Relaxed structures from a DFT study of Al on Sn's site in SnO2 (P42/mnm)

They can include metastable forms and reference structures, such as a clean host or a free molecule. Learned potentials proposed many of the starting structures, and made any amorphous part.

A periodic cell (AlO48Sn23, net moment 1 μB), relaxed in HSE06:
72
Lattice="9.5187 0 0 0 9.5187 0 0 0 9.6027" pbc="T T T"
Al 0.003 0.002 -0.001
O 8.632 0.886 1.491
O 0.889 8.632 1.49
O 3.825 0.912 1.595
Sn 2.358 2.358 1.592
Sn 7.165 2.354 1.585
O 0.913 3.825 1.596
O 5.688 3.832 1.596
O 3.833 5.686 1.596
O 8.607 5.695 1.595
Sn 2.357 7.163 1.585
Sn 7.161 7.161 1.592
O 5.695 8.607 1.595
Sn 0 0.001 3.155
Sn 4.76 0 3.197
O 6.236 1.443 3.191
O 1.454 1.454 3.198
O 3.296 3.295 3.191
O 8.077 3.284 3.191
Sn 0.001 4.76 3.196
Sn 4.761 4.759 3.192
O 1.443 6.237 3.19
O 6.224 6.224 3.192
O 3.284 8.076 3.19
O 8.067 8.065 3.198
O 3.847 0.928 4.8
O 8.607 0.913 4.8
Sn 2.384 2.383 4.8
Sn 7.151 2.369 4.8
O 0.93 3.847 4.8
O 5.686 3.834 4.8
O 3.834 5.685 4.799
O 8.591 5.672 4.8
Sn 2.37 7.15 4.799
Sn 7.136 7.136 4.8
O 0.914 8.606 4.799
O 5.674 8.591 4.8
Sn 0.002 -0.001 6.444
Sn 4.761 0 6.403
O 6.237 1.442 6.409
O 1.454 1.453 6.401
O 3.296 3.295 6.408
O 8.078 3.282 6.409
Sn 0.001 4.759 6.403
Sn 4.76 4.76 6.407
O 1.444 6.235 6.409
O 6.224 6.224 6.408
O 3.285 8.075 6.409
O 8.067 8.065 6.401
O 3.826 0.911 8.004
Sn 2.359 2.357 8.008
Sn 7.164 2.356 8.015
O 0.913 3.824 8.005
O 5.688 3.833 8.004
O 3.833 5.687 8.004
O 8.608 5.694 8.004
Sn 2.355 7.164 8.014
Sn 7.162 7.16 8.007
O 5.696 8.607 8.005
O 8.632 0.887 8.11
O 0.888 8.632 8.108
Sn 4.76 0 9.601
O 1.387 1.387 9.601
O 6.196 1.47 9.601
O 3.281 3.28 9.601
O 8.05 3.323 9.601
Sn 0.001 4.759 9.601
Sn 4.76 4.759 9.601
O 1.47 6.196 9.601
O 6.24 6.24 9.601
O 3.324 8.049 9.601
O 8.134 8.133 9.601

A periodic cell (AlO48Sn23, charge -1), relaxed in HSE06:
72
Lattice="9.5187 0 0 0 9.5187 0 0 0 9.6027" pbc="T T T"
Al 0.003 0.002 0.001
O 8.628 0.891 1.508
O 0.894 8.628 1.508
O 3.83 0.91 1.6
Sn 2.338 2.337 1.574
Sn 7.18 2.339 1.584
O 0.912 3.831 1.6
O 5.693 3.827 1.597
O 3.827 5.691 1.597
O 8.608 5.688 1.6
Sn 2.341 7.179 1.584
Sn 7.183 7.182 1.574
O 5.69 8.609 1.6
Sn 0.001 0 3.144
Sn 4.76 0 3.196
O 6.231 1.447 3.196
O 1.456 1.457 3.209
O 3.295 3.293 3.183
O 8.073 3.288 3.196
Sn 0.001 4.759 3.196
Sn 4.76 4.759 3.185
O 1.447 6.231 3.196
O 6.226 6.226 3.183
O 3.29 8.072 3.196
O 8.064 8.062 3.209
O 3.849 0.928 4.8
O 8.605 0.914 4.8
Sn 2.39 2.389 4.8
Sn 7.151 2.369 4.8
O 0.93 3.849 4.8
O 5.684 3.836 4.8
O 3.836 5.683 4.799
O 8.591 5.67 4.799
Sn 7.131 7.13 4.8
Sn 2.369 7.15 4.8
O 0.916 8.605 4.8
O 5.672 8.591 4.8
Sn 4.76 0 6.404
O 6.231 1.447 6.404
O 1.457 1.457 6.391
O 3.295 3.293 6.417
O 8.073 3.288 6.404
Sn 0.001 4.759 6.403
Sn 4.76 4.76 6.415
O 1.447 6.23 6.404
O 6.226 6.226 6.417
O 3.291 8.071 6.403
O 8.064 8.062 6.391
Sn 0.001 0 6.456
O 3.83 0.91 7.999
Sn 2.338 2.337 8.025
Sn 7.18 2.34 8.016
O 0.912 3.83 7.999
O 5.693 3.827 8.003
O 3.827 5.692 8.003
O 8.609 5.688 7.999
Sn 2.341 7.18 8.015
Sn 7.183 7.182 8.025
O 5.69 8.609 8
O 8.628 0.891 8.091
O 0.894 8.628 8.091
Sn 4.76 0 9.601
O 1.402 1.403 9.601
O 6.19 1.473 9.601
O 3.287 3.285 9.601
O 8.048 3.329 9.601
Sn 0.001 4.759 9.601
Sn 4.76 4.759 9.601
O 1.472 6.19 9.601
O 6.233 6.233 9.601
O 3.331 8.046 9.601
O 8.117 8.115 9.601

A periodic cell (AlO48Sn23, net moment 1 μB), relaxed in HSE06 with forces of up to 0.21 eV/Å left:
72
Lattice="9.5187 0 0 0 9.5187 0 0 0 9.6027" pbc="T T T"
O 1.37 1.395 0.022
O 6.212 1.465 0.018
O 8.055 3.307 0.018
Sn 0.006 4.764 0.001
O 1.474 6.198 0
O 3.322 8.046 0
O 8.125 8.149 0.022
Sn 4.756 9.514 0.001
O 8.62 0.899 1.456
O 0.88 8.64 1.508
O 3.835 0.918 1.601
Sn 2.353 2.349 1.579
Sn 7.061 2.459 1.589
O 0.91 3.827 1.601
O 5.64 3.88 1.595
O 3.818 5.702 1.599
O 8.602 5.684 1.601
Sn 2.344 7.176 1.589
Sn 7.171 7.167 1.579
O 5.693 8.61 1.601
O 6.249 1.44 3.173
O 1.428 1.455 3.193
O 3.285 3.296 3.188
O 8.08 3.27 3.173
Sn 0.006 4.762 3.199
Sn 4.736 4.784 3.203
O 1.442 6.241 3.2
O 6.224 6.235 3.188
O 3.28 8.077 3.2
O 8.066 8.092 3.193
Sn 0.082 9.438 3.221
Sn 4.758 9.514 3.199
O 3.846 0.932 4.793
O 8.62 0.9 4.783
Sn 2.386 2.391 4.806
Sn 7.161 2.359 4.798
O 0.922 3.843 4.799
O 5.693 3.828 4.783
O 3.844 5.675 4.817
O 8.587 5.673 4.793
Sn 2.392 7.128 4.81
Sn 7.129 7.134 4.805
O 0.944 8.577 4.844
O 5.677 8.598 4.799
Sn 4.756 0.006 6.403
O 6.238 1.442 6.402
O 1.456 1.452 6.393
O 3.299 3.289 6.42
O 8.079 3.282 6.401
Sn 4.785 4.734 6.416
Sn 9.514 4.764 6.403
O 1.454 6.217 6.406
O 6.23 6.221 6.42
O 3.304 8.065 6.406
O 8.069 8.063 6.393
Sn 9.517 0.003 6.453
O 3.826 0.914 8.01
Sn 2.333 2.342 8.023
Sn 7.188 2.332 8.01
O 0.9 3.824 8.004
O 5.701 3.819 8.023
O 3.833 5.686 7.988
O 8.605 5.693 8.01
Sn 2.359 7.161 8.006
Sn 7.178 7.187 8.023
O 5.696 8.62 8.004
O 8.64 0.879 8.091
O 0.913 8.607 8.066
Al 0.072 9.45 9.516
O 3.275 3.288 9.598
Sn 4.733 4.787 9.586
O 6.231 6.245 9.599

A periodic cell (AlO48Sn23, charge +3), relaxed in DD-RSH-CAM with forces of up to 0.28 eV/Å left:
72
Lattice="9.5187 0 0 0 9.5187 0 0 0 9.6027" pbc="T T T"
Al 9.274 1.224 0
O 1.457 1.546 0.022
O 6.242 1.46 0.019
O 8.323 2.953 0.046
O 3.375 3.296 0.022
Sn 0.055 4.721 0.022
Sn 4.843 4.729 0.008
O 6.295 6.269 0.007
Sn 4.783 9.495 0.015
O 1.505 6.189 0.076
O 3.257 8.049 0.058
O 3.865 0.897 1.609
O 8.651 0.902 1.627
Sn 2.456 2.397 1.623
O 0.972 3.842 1.64
O 5.763 3.858 1.614
O 3.969 5.611 1.623
O 8.598 5.633 1.585
Sn 2.561 6.959 1.629
Sn 7.162 7.096 1.647
O 5.735 8.578 1.603
Sn 7.088 2.348 1.671
O 1.467 1.404 3.184
O 6.225 1.431 3.247
O 3.334 3.27 3.235
O 8.068 3.265 3.224
Sn 0.007 4.734 3.222
O 6.259 6.21 3.224
O 1.425 6.284 3.169
O 3.234 8.082 3.173
O 8.147 8.072 3.165
Sn 4.761 9.499 3.22
Sn 9.398 0.152 3.338
Sn 4.798 4.732 3.252
O 3.821 0.872 4.817
Sn 2.389 2.341 4.831
Sn 7.099 2.423 4.839
O 0.939 3.814 4.816
O 5.668 3.852 4.832
O 3.815 5.709 4.799
O 8.634 5.684 4.808
Sn 7.165 7.137 4.799
Sn 2.329 7.17 4.827
O 0.862 8.65 4.839
O 5.668 8.562 4.807
O 8.539 0.978 4.901
O 6.175 1.454 6.402
O 3.328 3.287 6.411
O 8.029 3.323 6.421
Sn 0.007 4.732 6.417
Sn 4.731 4.786 6.397
O 1.438 6.24 6.445
O 6.225 6.197 6.374
O 8.054 8.067 6.4
Sn 4.748 9.487 6.42
Sn 9.459 0.045 6.466
O 1.478 1.412 6.466
O 3.218 8.079 6.471
Sn 7.138 7.076 7.935
O 3.857 0.896 8.04
O 8.593 1.033 7.987
Sn 2.454 2.396 8.019
Sn 7.059 2.377 7.964
O 0.972 3.844 8.017
O 5.734 3.885 8.013
O 8.592 5.61 8.046
O 3.89 5.666 8.044
O 5.698 8.564 8.023
Sn 2.417 7.05 8.055
O 0.628 8.381 8.18
O 0.016 8.655 9.392
O 8.262 8.045 9.491

A periodic cell (AlO48Sn23, charge +2, net moment 1 μB), relaxed in DD-RSH-CAM with forces of up to 0.15 eV/Å left:
72
Lattice="9.5187 0 0 0 9.5187 0 0 0 9.6027" pbc="T T T"
Sn 4.769 0.004 0.023
Al 9.086 0.438 0.019
O 6.271 1.434 0.033
O 1.285 1.51 0.041
O 8.086 3.248 0.033
O 3.315 3.271 0.025
Sn 4.859 4.661 0.017
Sn 9.516 4.751 0.023
O 1.537 6.172 0.027
O 6.249 6.205 0.025
O 3.347 7.983 0.027
O 8.01 8.235 0.041
O 3.802 0.904 1.603
O 8.636 0.884 1.648
Sn 2.339 2.369 1.598
Sn 7.133 2.387 1.647
O 5.712 3.808 1.648
O 0.92 3.864 1.639
O 3.947 5.573 1.61
O 8.616 5.718 1.603
Sn 2.577 6.943 1.592
Sn 7.151 7.181 1.598
O 5.656 8.6 1.639
Sn 4.743 0.018 3.215
O 1.429 1.4 3.209
O 6.233 1.454 3.233
O 3.288 3.271 3.213
O 8.066 3.287 3.233
Sn 4.789 4.731 3.242
Sn 9.502 4.777 3.215
O 6.25 6.232 3.213
O 1.437 6.293 3.153
O 3.227 8.083 3.153
O 8.12 8.091 3.209
Sn 9.388 0.132 3.354
O 3.808 0.897 4.82
Sn 2.383 2.39 4.83
Sn 7.091 2.429 4.841
O 0.916 3.846 4.81
O 5.671 3.849 4.825
O 3.833 5.687 4.799
O 8.623 5.712 4.82
Sn 7.13 7.138 4.83
Sn 2.358 7.162 4.801
O 0.876 8.644 4.843
O 5.674 8.604 4.81
O 8.528 0.992 4.892
Sn 4.747 0.004 6.425
Sn 9.449 0.071 6.423
O 1.432 1.436 6.442
O 6.2 1.47 6.427
O 3.292 3.284 6.436
O 8.05 3.32 6.427
Sn 4.771 4.75 6.401
Sn 9.516 4.773 6.425
O 1.487 6.217 6.415
O 6.236 6.228 6.436
O 3.303 8.033 6.415
O 8.084 8.088 6.442
O 3.794 0.889 8.043
O 8.586 0.934 8.027
Sn 7.123 2.397 8.009
O 5.705 3.815 7.999
O 0.922 3.862 8.018
O 3.931 5.589 8.039
O 8.632 5.726 8.043
Sn 2.55 6.97 8.001
O 1.047 8.471 8.019
O 5.657 8.598 8.018
Sn 2.343 2.368 8.056
Sn 7.152 7.177 8.056
O 0.841 8.679 9.265

A periodic cell (AlO48Sn23, charge +1), relaxed in DD-RSH-CAM with forces of up to 0.18 eV/Å left:
72
Lattice="9.5187 0 0 0 9.5187 0 0 0 9.6027" pbc="T T T"
O 3.175 3.151 0.004
O 1.459 6.237 0.025
O 1.346 0.638 0.623
O 1.049 8.953 1.403
O 8.498 0.836 1.53
O 3.865 0.919 1.617
Sn 7.143 2.353 1.588
O 0.915 3.766 1.573
O 5.665 3.819 1.577
O 3.861 5.633 1.571
O 8.613 5.675 1.588
Sn 2.484 7.111 1.563
Sn 7.148 7.149 1.579
O 5.683 8.597 1.594
Sn 2.381 2.314 1.675
O 1.436 6.284 3.124
Sn 4.787 0 3.204
Sn 9.416 0.11 3.201
O 1.418 1.478 3.25
O 6.222 1.47 3.215
O 3.308 3.293 3.199
O 8.07 3.282 3.191
Sn 0 4.752 3.18
Sn 4.786 4.757 3.195
O 6.24 6.232 3.181
O 3.296 8.073 3.166
O 8.106 8.06 3.167
O 3.835 0.913 4.797
O 8.581 0.951 4.85
Sn 2.384 2.385 4.784
Sn 7.124 2.405 4.813
O 0.935 3.862 4.786
O 5.697 3.882 4.8
O 3.839 5.72 4.763
O 8.607 5.681 4.78
Sn 2.348 7.175 4.775
Sn 7.167 7.151 4.785
O 0.896 8.649 4.769
O 5.69 8.592 4.795
O 3.351 3.36 6.308
O 1.484 1.496 6.417
O 6.208 1.469 6.409
O 8.062 3.308 6.412
Sn -0.001 4.764 6.388
Sn 4.776 4.843 6.383
O 1.447 6.234 6.384
O 6.242 6.246 6.401
O 3.272 8.074 6.396
O 8.063 8.071 6.392
Sn 4.761 9.511 6.394
Sn 0.013 0.005 6.451
Sn 2.505 2.489 7.854
O 3.796 0.923 8
Sn 7.154 2.364 8.004
O 0.943 3.8 8.008
O 5.641 3.825 7.986
O 3.793 5.654 8.013
O 8.629 5.677 7.997
Sn 2.311 7.192 7.998
Sn 7.17 7.162 7.998
O 5.681 8.616 7.995
O 8.624 0.918 8.088
O 0.833 8.612 8.064
Al 9.244 9.454 9.515
Sn 4.77 0.007 9.598
O 6.184 1.482 9.585
O 8.052 3.309 9.596
Sn 0.003 4.753 9.599
Sn 4.798 4.761 9.578
O 6.238 6.225 9.58
O 3.338 8.043 9.581
O 8.08 8.073 9.6

A periodic cell (AlO48Sn23, net moment 1 μB), relaxed in DD-RSH-CAM with forces of up to 0.29 eV/Å left:
72
Lattice="9.5187 0 0 0 9.5187 0 0 0 9.6027" pbc="T T T"
O 8.623 0.878 1.497
O 0.88 8.624 1.496
O 3.805 0.918 1.584
Sn 7.174 2.338 1.585
O 0.919 3.805 1.584
O 5.678 3.827 1.595
O 3.828 5.677 1.594
O 8.611 5.676 1.602
Sn 2.339 7.173 1.585
Sn 7.167 7.166 1.591
O 5.677 8.611 1.602
Sn 2.428 2.428 1.656
Sn 0.006 0.005 3.14
O 6.222 1.45 3.194
O 1.474 1.473 3.19
O 3.322 3.321 3.23
O 8.075 3.278 3.19
Sn 4.788 4.787 3.195
Sn 9.513 4.756 3.199
O 1.45 6.222 3.194
O 6.24 6.239 3.189
O 3.279 8.073 3.19
O 8.067 8.066 3.199
Sn 4.756 9.513 3.199
O 3.842 0.923 4.8
O 8.619 0.92 4.8
Sn 2.376 2.375 4.8
Sn 7.151 2.367 4.8
O 0.924 3.841 4.8
O 5.703 3.855 4.8
O 3.856 5.702 4.8
O 8.596 5.671 4.8
Sn 2.368 7.15 4.8
Sn 7.154 7.153 4.8
O 0.921 8.618 4.8
O 5.673 8.596 4.8
O 6.223 1.45 6.406
O 1.474 1.473 6.41
O 3.322 3.321 6.37
O 8.075 3.278 6.41
Sn 4.788 4.787 6.405
Sn 9.514 4.756 6.401
O 1.451 6.222 6.406
O 6.24 6.239 6.411
O 3.279 8.073 6.41
O 8.067 8.066 6.4
Sn 4.757 9.513 6.401
Sn 0.006 0.005 6.459
Sn 2.429 2.427 7.943
O 3.806 0.918 8.015
Sn 7.174 2.338 8.014
O 0.919 3.804 8.016
O 5.678 3.827 8.005
O 3.828 5.677 8.005
O 8.611 5.676 7.997
Sn 2.338 7.173 8.014
Sn 7.167 7.166 8.009
O 5.677 8.61 7.998
O 8.624 0.879 8.103
O 0.879 8.623 8.103
O 1.361 1.361 9.601
O 6.191 1.469 9.601
O 3.269 3.268 9.601
O 8.058 3.311 9.601
Sn 4.777 4.776 9.601
Sn 9.511 4.769 9.601
O 1.47 6.191 9.601
O 6.236 6.235 9.601
O 3.312 8.057 9.601
O 8.079 8.078 9.601
Al 9.396 9.395 9.601
Sn 4.77 9.51 9.601

A periodic cell (AlO48Sn23, charge -1), relaxed in DD-RSH-CAM with forces of up to 0.13 eV/Å left:
72
Lattice="9.5187 0 0 0 9.5187 0 0 0 9.6027" pbc="T T T"
Al 0.003 0.003 0.001
O 8.628 0.891 1.513
O 0.893 8.628 1.514
O 3.833 0.908 1.6
Sn 2.34 2.339 1.576
Sn 7.179 2.34 1.583
O 0.91 3.833 1.601
O 5.689 3.831 1.597
O 3.831 5.687 1.597
O 8.611 5.685 1.6
Sn 2.341 7.179 1.582
Sn 7.181 7.18 1.576
O 5.687 8.611 1.601
Sn 0.001 0 3.145
Sn 4.76 0 3.196
O 6.233 1.45 3.196
O 1.458 1.458 3.207
O 3.292 3.29 3.187
O 8.071 3.286 3.196
Sn 0.001 4.759 3.196
Sn 4.76 4.759 3.185
O 1.45 6.233 3.196
O 6.228 6.228 3.187
O 3.288 8.069 3.196
O 8.062 8.06 3.207
O 3.851 0.924 4.8
O 8.606 0.913 4.8
Sn 2.387 2.386 4.8
Sn 7.151 2.369 4.8
O 5.682 3.838 4.8
O 0.926 3.85 4.8
O 3.838 5.681 4.799
O 8.594 5.668 4.799
Sn 2.37 7.15 4.8
Sn 7.134 7.133 4.8
O 0.915 8.605 4.799
O 5.67 8.594 4.8
Sn 4.76 0 6.404
O 6.233 1.45 6.404
O 1.458 1.458 6.393
O 3.292 3.291 6.413
O 8.07 3.286 6.404
Sn 0.001 4.759 6.404
Sn 4.76 4.76 6.414
O 1.45 6.232 6.404
O 6.228 6.228 6.413
O 3.288 8.069 6.403
O 8.062 8.06 6.393
Sn 0.001 0 6.455
O 3.833 0.908 7.999
Sn 2.34 2.339 8.023
Sn 7.179 2.341 8.017
O 0.909 3.833 7.999
O 5.689 3.831 8.002
O 3.831 5.688 8.002
O 8.611 5.685 7.999
Sn 2.341 7.179 8.017
Sn 7.181 7.18 8.023
O 5.687 8.611 7.999
O 8.628 0.891 8.086
O 0.893 8.628 8.086
Sn 4.76 0 9.601
O 1.41 1.41 9.601
O 6.195 1.472 9.601
O 3.284 3.282 9.601
O 8.049 3.324 9.601
Sn 0.001 4.759 9.601
Sn 4.76 4.759 9.601
O 1.471 6.195 9.601
O 6.236 6.236 9.601
O 3.326 8.047 9.601
O 8.11 8.108 9.601

A periodic cell (AlO48Sn23, net moment 1 μB), relaxed in DD-RSH-CAM with forces of up to 0.13 eV/Å left:
72
Lattice="9.5187 0 0 0 9.5187 0 0 0 9.6027" pbc="T T T"
O 1.383 1.397 0.014
O 6.209 1.473 0.023
O 8.047 3.311 0.023
Sn 0.006 4.761 0.001
O 8.123 8.136 0.014
Sn 4.759 9.514 0.001
O 8.611 0.908 1.464
O 0.884 8.636 1.521
O 3.837 0.915 1.601
Sn 2.346 2.343 1.575
Sn 7.042 2.478 1.589
O 0.907 3.828 1.602
O 5.629 3.891 1.596
O 3.817 5.702 1.6
O 8.605 5.683 1.601
Sn 2.345 7.175 1.586
Sn 7.177 7.173 1.574
O 5.692 8.613 1.602
O 1.433 1.448 3.195
O 6.241 1.454 3.171
O 3.281 3.292 3.186
O 8.066 3.278 3.171
Sn 0.006 4.761 3.196
Sn 4.73 4.79 3.204
O 1.447 6.244 3.203
O 6.227 6.239 3.186
O 3.276 8.072 3.203
O 8.072 8.087 3.195
Sn 0.09 9.43 3.226
Sn 4.759 9.513 3.196
O 3.848 0.926 4.795
O 8.628 0.892 4.785
Sn 2.386 2.391 4.804
Sn 7.164 2.356 4.793
O 0.918 3.843 4.797
O 5.689 3.831 4.783
O 3.846 5.673 4.817
O 8.593 5.672 4.795
Sn 2.395 7.125 4.816
Sn 7.129 7.133 4.804
O 0.943 8.577 4.848
O 5.677 8.602 4.797
Sn 4.761 0.004 6.405
O 6.244 1.448 6.402
O 1.46 1.454 6.393
O 3.296 3.287 6.418
O 8.072 3.276 6.402
Sn 4.785 4.735 6.416
Sn 9.516 4.759 6.405
O 1.459 6.215 6.406
O 6.233 6.224 6.418
O 3.306 8.06 6.406
O 8.066 8.06 6.393
Sn 9.515 0.004 6.46
O 3.833 0.911 8.007
Sn 2.335 2.34 8.026
Sn 7.19 2.33 8.019
O 0.9 3.825 8.004
O 5.695 3.825 8.023
O 3.835 5.685 7.987
O 8.609 5.687 8.007
Sn 2.36 7.16 8.006
Sn 7.18 7.185 8.026
O 5.694 8.62 8.004
O 8.642 0.878 8.083
O 0.915 8.605 8.059
Al 0.079 9.442 9.51
O 3.274 3.287 9.601
Sn 4.726 4.794 9.584
O 1.472 6.203 9.601
O 6.232 6.246 9.601
O 3.317 8.048 9.601

A periodic cell (AlO48Sn23, charge +3), relaxed in HSE06 with forces of up to 0.31 eV/Å left:
72
Lattice="9.5187 0 0 0 9.5187 0 0 0 9.6027" pbc="T T T"
Al 9.272 1.231 0.002
O 1.469 1.517 0.027
O 6.235 1.462 0.022
O 8.318 2.97 0.044
O 3.377 3.304 0.021
Sn 0.048 4.723 0.021
Sn 4.84 4.739 0.01
O 6.293 6.277 0.006
Sn 4.779 9.498 0.016
O 1.485 6.199 0.076
O 3.227 8.082 0.059
O 3.872 0.906 1.611
O 8.638 0.88 1.62
Sn 2.462 2.398 1.623
O 0.974 3.835 1.637
O 5.765 3.865 1.615
O 3.957 5.629 1.62
O 8.586 5.619 1.585
Sn 2.537 6.977 1.625
Sn 7.169 7.099 1.642
O 5.738 8.578 1.603
Sn 7.084 2.343 1.676
O 1.477 1.387 3.175
O 3.337 3.275 3.239
O 8.074 3.259 3.223
Sn 0.004 4.732 3.219
Sn 4.797 4.741 3.249
O 6.257 6.212 3.223
O 1.398 6.3 3.163
O 3.209 8.103 3.168
O 8.168 8.06 3.16
Sn 4.759 9.493 3.219
Sn 9.41 0.142 3.333
O 6.223 1.422 3.252
O 3.816 0.868 4.816
Sn 2.389 2.337 4.83
Sn 7.101 2.42 4.839
O 0.943 3.808 4.813
O 5.671 3.855 4.833
O 3.81 5.72 4.792
O 8.634 5.681 4.81
Sn 7.175 7.135 4.799
Sn 2.326 7.167 4.825
O 0.873 8.642 4.84
O 5.669 8.551 4.805
O 8.546 0.973 4.9
O 6.167 1.451 6.399
O 3.329 3.293 6.408
O 8.035 3.32 6.423
Sn 0.009 4.728 6.418
Sn 4.733 4.789 6.396
O 1.436 6.235 6.447
O 6.221 6.201 6.37
O 8.067 8.068 6.404
Sn 4.748 9.481 6.418
Sn 9.47 0.043 6.467
O 1.48 1.406 6.471
O 3.208 8.089 6.471
Sn 7.141 7.081 7.938
O 3.857 0.897 8.036
O 8.581 1.008 7.998
Sn 2.458 2.395 8.02
Sn 7.054 2.375 7.963
O 0.973 3.836 8.021
O 5.738 3.893 8.013
O 8.586 5.607 8.047
O 3.889 5.681 8.047
O 5.701 8.563 8.027
Sn 2.414 7.058 8.054
O 0.654 8.378 8.176
O 0.056 8.634 9.411
O 8.283 8.04 9.499

A periodic cell (AlO48Sn23, charge +3), relaxed in DD-RSH-CAM with forces of up to 0.15 eV/Å left:
72
Lattice="9.5187 0 0 0 9.5187 0 0 0 9.6027" pbc="T T T"
O 6.235 1.443 0.023
O 1.442 1.64 0.025
O 8.308 2.963 0.036
O 3.37 3.29 0.021
Sn 0.05 4.73 0.025
Sn 4.838 4.675 0.016
O 1.498 6.208 0.045
O 6.217 6.174 0.023
O 3.295 8.012 0.047
O 7.912 8.113 0.027
Sn 4.754 9.505 0.022
O 3.837 0.902 1.612
O 8.665 0.894 1.611
Sn 2.442 2.412 1.633
O 5.745 3.819 1.637
O 0.966 3.866 1.645
O 3.94 5.575 1.627
O 8.582 5.649 1.578
Sn 2.56 6.948 1.613
O 5.677 8.564 1.617
Sn 7.094 2.333 1.67
Sn 7.08 7.057 1.662
O 1.447 1.398 3.18
O 6.231 1.413 3.245
O 3.318 3.264 3.244
O 8.065 3.265 3.221
Sn 9.509 4.749 3.22
O 1.41 6.294 3.157
O 3.224 8.073 3.166
O 8.114 8.065 3.178
Sn 4.745 9.5 3.222
Sn 9.39 0.124 3.321
Sn 4.784 4.718 3.256
O 6.236 6.195 3.263
O 3.806 0.87 4.816
Sn 2.365 2.341 4.825
Sn 7.101 2.417 4.835
O 0.924 3.828 4.814
O 5.667 3.832 4.828
O 3.808 5.686 4.8
O 8.626 5.695 4.817
Sn 2.332 7.157 4.814
Sn 7.173 7.153 4.827
O 0.861 8.643 4.832
O 5.676 8.571 4.814
O 8.533 0.968 4.882
Sn 9.456 0.06 6.437
O 6.182 1.439 6.4
O 3.319 3.284 6.399
O 8.033 3.319 6.425
Sn 4.747 4.756 6.389
Sn 9.515 4.751 6.423
O 1.44 6.243 6.442
O 6.218 6.195 6.383
O 3.262 8.045 6.438
Sn 4.74 9.491 6.418
O 1.455 1.438 6.455
O 8.081 8.055 6.466
O 3.827 0.89 8.035
O 8.594 0.995 7.994
Sn 2.446 2.415 8.007
Sn 7.065 2.358 7.966
O 5.725 3.84 8.003
O 0.96 3.865 8.011
O 3.903 5.614 8.031
Sn 2.494 7.009 8.025
Sn 7.073 7.055 7.983
O 5.668 8.562 8.034
O 8.594 5.66 8.074
O 0.978 8.574 8.109
O 0.6 8.846 9.303
Al 9.285 1.212 9.591
